Computed values

r²SCAN gives Cu3Ba2LuO6 (P4/mmm, tetragonal) ((001) in-plane biaxial strain of -0.8%) a lattice constant a of 3.792 Å, a lattice constant c of 12.01 Å, a density of 7.079 g/cm³, a mean distance to the nearest neighbour of 2.054 Å, a shortest distance from Ba to its first shell of neighbours of 2.738 Å and a longest distance from Ba to its first shell of neighbours of 2.947 Å. In the lab, unstrained Cu3Ba2LuO6 (P4/mmm) shows a = 3.84, c = 11.841 Å (diffraction).
optB88-vdW gives ordered GeS0.25Se0.5Te0.25 (Pm, monoclinic) a hole mass (harmonic mean over directions) of 0.787 m_e.
GGA-PBE gives Lu4AlNbO10 (Cc) (+3% biaxial strain in the (001) plane) a mean electron mass of 0.57 m_e.
MACE-MPA-0 (machine-learned potential) gives RhLaGe3 (I4mm, tetragonal) ((110) in-plane biaxial strain of -2.4%) an energy relative to the unstrained cell of 11.89 meV/atom and a mean in-plane stress, positive in tension of -3.979 GPa.
r²SCAN predicts that cubic perovskite NbBaO3 (Pm-3m, cubic) has an energy of formation of -3.12 eV/atom.
GGA-PBEsol predicts that Sn2Ni2La (I4/mmm, tetragonal) (at 2 GPa) has a density of states within about 0.2 eV of the Fermi level of 0.786 states/eV per atom.
rSCAN predicts that SnGe (F-43m) has a volume of 28.7 Å³/atom.
GGA-PBE gives fluorite-type SnO2 a bulk modulus of 191 GPa. Measurements on SnO2 (cassiterite, P42/mnm) find a bulk modulus of 200 GPa (isothermal).